NiAs-type magnesium telluride in P63/mmc, biaxially strained by -1.5% in the (11-20) plane | AM05 (remark: without LO-TO splitting) | highest optical phonon frequency at Γ 313 1/cm
monoclinic BrClHNa in Cm, biaxially strained by +0.75% in the (100) plane | r2SCAN+D3(BJ) | strain-induced change in total energy -0.200 meV/atom | average in-plane stress (σ_xx + σ_yy)/2 (tensile > 0) -0.173 GPa
greenockite (cadmium sulfide), uniaxial [1-100] strain of -0.75% | PBEsol (remark: without LO-TO splitting) | highest optical phonon frequency at Γ 298 1/cm; vs experimental value: CdS (F-43m): highest zone-centre phonon 246 cm⁻¹ (film, 4.1 nm, 100 K, in situ resonant Raman)
monoclinic GeLi2S3SeSn in Cm | HSE06 (remark: doubtful: the cell and its end members may not have kept one structure) | formation energy referenced to the Cm phases of Li2SnGeS4 and Li2SnGeSe4 4.830 meV/atom
rhombohedral calcium silver germanide CaAg2Ge in R-3m | PBEsol (remark: without LO-TO splitting) | highest optical phonon frequency at Γ 198 1/cm
tetragonal sodium silver bromide NaAg4Br5 in I4/mmm, +1.6% equibiaxial strain in (001), other strain components zero | MACE-MPA-0 (machine-learned potential) | min. optical phonon freq. at Γ (imag. as negative) 19.29 1/cm
monoclinic As3GaIn3Sb in Pm | HSE06 | V/N 28.7 Å^3/atom
orthorhombic scandium tantalum oxide Sc3TaO7 in C2221 | r2SCAN | theoretical E_g^dir 4.104 eV
cubic Ba2O6SbSn in Fm-3m | r2SCAN | density 6.901 g/cc | mean nearest-neighbor separation 2.256 Å | lattice constant a 8.379 Å | mean Sb-site bond distance (CN = 6) 2.075 Å
MgZn5Te6 in P3m1 | PBEsol | incompressibility 47 GPa
tetragonal intermetallic Au3GaBi2 in I4/mmm | HSE12s | theoretical E_gap 0.00 eV
tetragonal intermetallic Zn2PdNi in P4/mmm | PBEsol (remark: without LO-TO splitting) | highest optical phonon frequency at Γ 249 1/cm
trigonal magnesium mercury zinc sulfide MgHg2Zn3S6 in P3m1, pressure: 1.5 GPa | DD-RSH-CAM | theoretical E_g^dir 2.398 eV
cubic zirconium ruthenium iron silicide ZrRuFeSi in F-43m | HSE06 (remark: without LO-TO splitting) | highest optical phonon frequency at Γ 282 1/cm
trigonal S3Se7SnW4 in P3m1 | r2SCAN+rVV10 (remark: without LO-TO splitting) | highest optical phonon frequency at Γ 344 1/cm
rhombohedral intermetallic Ba2FeLi in R3m | rVV10+SOC (remark: not the ground state) | density of states N(E) averaged over approximately E_F ± 0.2 eV 1.394 states/eV per atom | highest spin magnetic moment among all atomic sites 2.738 μB | maximum absolute m_orb over all atomic sites 0.132 μB
tetragonal intermetallic TaPd in P4/nmm | SCAN | density of states N(E) averaged over approximately E_F ± 0.2 eV 0.502 states/eV per atom | mean Fermi velocity ⟨v_F⟩ 4.865 10⁵ m/s
tetragonal intermetallic HfZr4Ag in P4/mmm | LDA+SOC | density of states N(E) averaged over approximately E_F ± 0.2 eV 1.144 states/eV per atom
SO3 in P21/c | PET-OMat-S+D3(BJ) (machine-learned potential) | min. optical phonon freq. at Γ (imag. as negative) 52.27 1/cm
rhombohedral magnesium germanide MgGe2 in R-3m | r2SCAN | Debye temperature (elastic) 322.6 K
trigonal IO6ScSn in P312 | HSE06 | V/N 14.3 Å^3/atom
tetragonal hafnium scandium gallium antimonide HfSc3Ga4Sb4 in I4mm, in the HfTi3Ga4Sb4 lattice | HSE06 | theoretical E_gap 0.00 eV
orthorhombic B4InN5 in Imm2 | LDA | theoretical E_g^dir 2.224 eV
orthorhombic S3Se3Y4 in Pmc21, in the La4Se3S3 lattice | r2SCAN (remark: doubtful: a control may not isolate what it is meant to, or may not be quite as described) | theoretical E_g^dir 1.499 eV